crystal	space group	system	functional	remark	calculated E_gap [eV]	expt.
tetragonal Ta₃Nb₄N₇	I4/mmm	38% unlike-species pairs, I4/mmm ordering	GGA-PBE	-	0.00	-
trigonal Zn₂SeTe	P3m1	under uniaxial strain of +1% in the [0001] direction	HSE06@PBE	-	1.19	unstrained ZnSe0.5Te0.5 (alloy, F-43m): band gap = 2.12 eV
orthorhombic In₂AlP₂Sb	Imm2	-	r²SCAN	-	0.69	-
Al2SiO5	Pnma	on the lattice of Ga2SiO5	LDA	-	4.11	unstrained Al2SiO5 (Pnma): band gap = 9.1 eV (single crystal, XPS valence edge plus core-level electron energy loss onset)
SnSe₂ (tin diselenide)	-	2D sheet, at the lattice parameters of SnS₂	HSEsol	-	1.16	-
monoclinic PdTeSe	P2₁/c	under uniaxial strain of +1.6% in the [001] direction	LDA	-	0.00	-
monoclinic Pd₂Ni₂GeSi₃	Pm	-0.75% (010) biaxial strain	GGA-PBEsol	-	0.00	-
GaAl2BN4	P-6m2	at 1 GPa	HSE06+D3(BJ)	-	3.07	-
Mg6CdZnO8	P4/mmm	+2% uniaxial strain along [001]	HSE06	-	2.74	-
rhombohedral Ga₅As₂Sb₃	R3m	-	GGA-PBEsol	-	0.00	-
Sn₂SSe₃	-	2D sheet	GGA-PBE	-	0.83	-
trigonal MgIn₂HfO₆	P3̄m1	under uniaxial strain of +0.75% in the [112̄0] direction	r²SCAN	-	1.94	-
rhombohedral FeNiC₂O₆	R3̄	-	LDA	not the ground state	0.00	-
defect chalcopyrite zinc aluminum selenide	-	under uniaxial strain of -3% in the [001] direction	r²SCAN	-	2.79	unstrained ZnAl2Se4 (I-4): band gap = 3.52 eV (13 K, optical energy gap)
hedenbergite (CaFeSi₂O₆)	-	spin polarization neglected	AM05	-	0.69	-
InSb (indium antimonide)	-	+2.4% strain along [111], no Poisson relaxation	GGA-PBE	-	0.00	unstrained InSb (ZnS type, F-43m): band gap = 0.17 eV (298 K)
trigonal CdZn₃S₃Se	P3m1	+3% (0001) biaxial strain	vdW-DF	-	1.17	-
2H-MoTe2	P63/mmc	-	GLLB-SC	-	1.15	band gap = 1.0 eV (2H, bulk, indirect)
monoclinic LuNbO₄ (lutetium niobate)	P2/c	+1.5% (001) biaxial strain	HSE06@PBE	-	5.44	-
Pb3SnTi2O9	Cmmm	-	HSE06	-	3.62	-
hexagonal K₄NCl	P6̄m2	-	vdW-DF	-	0.00	-
tetragonal Y₂O₂Se (yttrium oxyselenide)	I4/mmm	-	GGA-PBEsol	-	2.12	-
Bi2RuAlO6	I4/m	-	LAK	-	0.00	-
cubic GdIr₃	Pm3̄m	-	GGA-PBEsol	-	0.00	-
I (iodine)	-	2D sheet	HSE06	-	0.00	-
SnAs₂Se₂Te₂	-	2D sheet	r²SCAN	-	0.46	-
GeSnS₂Se₂	-	2D sheet, +2.4% uniaxial strain along the shortest lattice vector, other dimensions fixed	GGA-PBEsol	-	0.43	-
Cd3HgTe4	Pm	-1.5% uniaxial strain along [010]	optB88-vdW	doubtful: the gap is so narrow that the bands may be crossed or inverted	0.11	Cd0.75Hg0.25Te (alloy, F-43m): optical gap = 1.03 eV (film, electrodeposited, annealed at 300 C, optical absorption)
orthorhombic CaSrZr₂O₆	Amm2	-	SCAN	-	4.04	-
AlN (aluminum nitride)	-	2D sheet, in-plane strain: -1.6%, biaxial	GGA-PBE	-	3.03	-
Ti3PtSi4	P21/m	+1.2% uniaxial strain along [100]	GGA-PBE	-	0.00	-
Mo₂Se₃S	-	2D sheet	r²SCAN	-	1.57	-